{"formula": "SnAl2S", "sg": "I-42d, No. 122", "xc": "DFT (PBEsol)", "B0 [GPa]": 55}
{"formula": "Co2C", "sg": "Pnnm", "case": "+0.8% uniaxial strain along [001]", "xc": "DFT (PBEsol)", "mean density of states in a window of roughly ±0.2 eV centred on EF [states/eV per atom]": 0.935, "strain energy Es [meV/atom]": 0.483, "applied uniaxial stress (σ > 0 for tension) [GPa]": 2.546}
{"formula": "Al6In2P5As3", "sg": "P3m1, No. 156", "xc": "DFT (PBEsol)", "E_form [eV per atom]": -0.41}
{"formula": "In3PtPd2Ta3", "sg": "P-62m, No. 189", "xc": "HISS", "volume [A^3/atom]": 17.5}
{"formula": "Y4Hf3", "sg": "I4/mmm", "xc": "r2SCAN meta-GGA", "remark": "without LO-TO splitting", "ω_max(Γ) [cm-1]": 120}
{"formula": "C4H6O2Se2", "sg": "P-1", "xc": "r2SCAN+rVV10", "volume [A^3/atom]": 11.2}
{"formula": "R-niobium pentoxide", "sg": "C2/m, No. 12", "case": "-1.5% biaxial strain parallel to (100)", "xc": "DFT (PBEsol)", "conduction-band effective mass [m₀]": 0.52, "expt.": "Nb2O5 (α): electron mass 4 m_e (oxygen-deficient, n-type, Seebeck effect)"}
{"formula": "InRuMg", "sg": "Amm2, No. 38", "case": "-1.2% biaxial strain parallel to (001)", "xc": "HSE06 hybrid DFT", "strain energy Es [meV/atom]": 3.869, "half-trace of the in-plane stress tensor (compression negative) [GPa]": -3.112}
{"formula": "VLuNO", "sg": "P4/mmm, No. 123", "case": "+1.5% biaxial strain parallel to (001)", "xc": "HSE06 hybrid DFT", "volume [A^3/atom]": 12.2}
{"formula": "V3TeSe", "sg": "Cmcm", "xc": "r2SCAN+rVV10", "remark": "doubtful", "mean density of states in a window of roughly ±0.2 eV centred on EF [states/eV per atom]": 0.776}
{"formula": "FeMnV2Ta4", "sg": "P4/mmm, No. 123", "xc": "SevenNet-0 (machine-learned potential)", "remark": "without LO-TO splitting", "ω_max(Γ) [cm-1]": 250}
{"formula": "scheelite-type lead tungstate", "case": "+1% [001] uniaxial strain", "xc": "HSE06 hybrid DFT", "computed energy band gap [eV]": 4.55, "expt.": "unstrained PbWO4 (I41/a): band gap 4.7 eV (thermoluminescence and photocurrent)"}
{"formula": "Ga2Se2Te", "sg": "I4_1md, No. 109", "case": "+0.5% biaxial strain parallel to (100)", "xc": "DFT (PBEsol)", "remark": "doubtful", "conduction-band effective mass [m₀]": 0.35}
{"formula": "AuCo4", "sg": "I4/m, No. 87", "case": "in the ferromagnetic phase", "xc": "DFT-LDA", "mean density of states in a window of roughly ±0.4 eV centred on EF [states/eV per atom]": 1.056, "spin polarization around the Fermi energy [%]": -62.10, "largest atomic spin magnetic moment [μ_B]": 1.597}
{"formula": "RbIBr2", "sg": "R-3m", "case": "+2.4% uniaxial strain along [0001]", "xc": "r2SCANh+SOC", "computed direct band gap [eV]": 2.837}
{"formula": "Sn2S3Te", "sg": "P3m1, No. 156", "case": "+3% strain along the [1-100] axis, no transverse cell relaxation", "xc": "PBEsol+D3(BJ)", "mean density of states in a window of roughly ±0.2 eV centred on EF [states/eV per atom]": 0.246}
{"formula": "Fe2Ba2LiN3", "sg": "C2/c, No. 15", "xc": "HSE06 hybrid DFT", "net magnetization [Bohr magnetons per atom]": 0.00}
{"formula": "SnPbIn2Rb2", "sg": "P4mm, No. 99", "xc": "PBEsol+D3", "remark": "doubtful: it includes the strain energy of another functional's geometry", "E_form [eV per atom]": -0.24}
{"formula": "V4Al", "sg": "Fmmm", "xc": "vdW-DF2", "mean density of states in a window of roughly ±0.2 eV centred on EF [states/eV per atom]": 1.411}
{"formula": "PbMg7", "sg": "P-6m2, No. 187", "xc": "MACE-MPA-0 (machine-learned potential)", "softest optical mode frequency at q = 0 (negative if unstable) [cm-1]": 71.35}
{"formula": "AuGeSb", "sg": "F-43m", "xc": "DFT (PBEsol)", "mean density of states in a window of roughly ±0.2 eV centred on EF [states/eV per atom]": 0.271, "mean Fermi speed [10⁵ m/s]": 7.773}
{"formula": "Pb2Mg2SbPAs2", "sg": "P1, No. 1", "xc": "r2SCAN-L", "remark": "doubtful: it includes the strain energy of another functional's geometry", "E_form [eV per atom]": -0.18}
{"formula": "Cu4KRbCl4I2", "sg": "Pm, No. 6", "case": "+4.5% biaxial strain parallel to (100)", "xc": "DFT (PBEsol)", "conduction-band effective mass [m₀]": 0.36}
{"formula": "Pt10PbSi", "sg": "Pmmm", "xc": "r2SCAN meta-GGA", "computed energy band gap [eV]": 0.00}